formula	space group	method	volume [Å³/atom]	expt.
orthorhombic Sc2Ir3RuAs4	C222	r²SCAN	16.9	-
LiLuSeS	P1	HSE	20.8	-
monoclinic Ga3B5In4P8As4	C2	GGA-PBEsol	18.3	-
NbMo8	I4/mmm	GGA-PBEsol	15.5	-
AgZnPO4	I-4	GGA-PBEsol	14.0	AgZnPO4 (P21/c): volume = 14.08 Å³/atom (296 K, diffraction)
tetragonal Ag2InBSe4	I-4	r²SCAN	23.5	-
orthorhombic IrRuPtNiSi4	Ima2	PET-OMat-S (machine-learned potential)	13.4	-
NaCa3Bi2H	Immm	PET-OMAD-S (machine-learned potential)	25.9	-
monoclinic CuIrS2	C2/m	GGA-PBEsol	16.3	-
InSn	I41/amd	PET-OMat-S (machine-learned potential)	27.8	-
monoclinic RhPtPd4	C2/m	r²SCAN	14.8	-
Pb3Sn2Se5	R-3m	PET-OMAD-S (machine-learned potential)	27.6	-
rhombohedral SiGeSb2Se6	R3	rev-vdW-DF2	26.6	-
RbMgMnCl6	C2	GGA-PBEsol	28.1	-
monoclinic PbSn5Se6	C2/m	r2SCAN+rVV10	27.1	-
monoclinic Ru8Si3Ge	Pm	BEEF-vdW	13.5	-
cubic CoO	Fm-3m	r²SCAN	9.3	volume = 9.65 Å³/atom (diffraction)
monoclinic Y5Rh2O12	C2/m	GGA-PBEsol	12.9	-
CsRbY2Se4	P-6m2	SevenNet-0 (machine-learned potential)	32.4	-
orthorhombic Pd2AuCu4	Cmcm	r²SCAN	13.4	-
CdSn4Te5	I4/mmm	r²SCAN	31.4	-
rhombohedral BaPdCuSi	R3m	r²SCAN	22.2	-
orthorhombic La2Ni3PtSi2Ge2	I212121	r²SCAN	17.1	-
orthorhombic Zr2Rh2InGa	Amm2	PET-MAD-S 1.6 (machine-learned potential)	17.8	-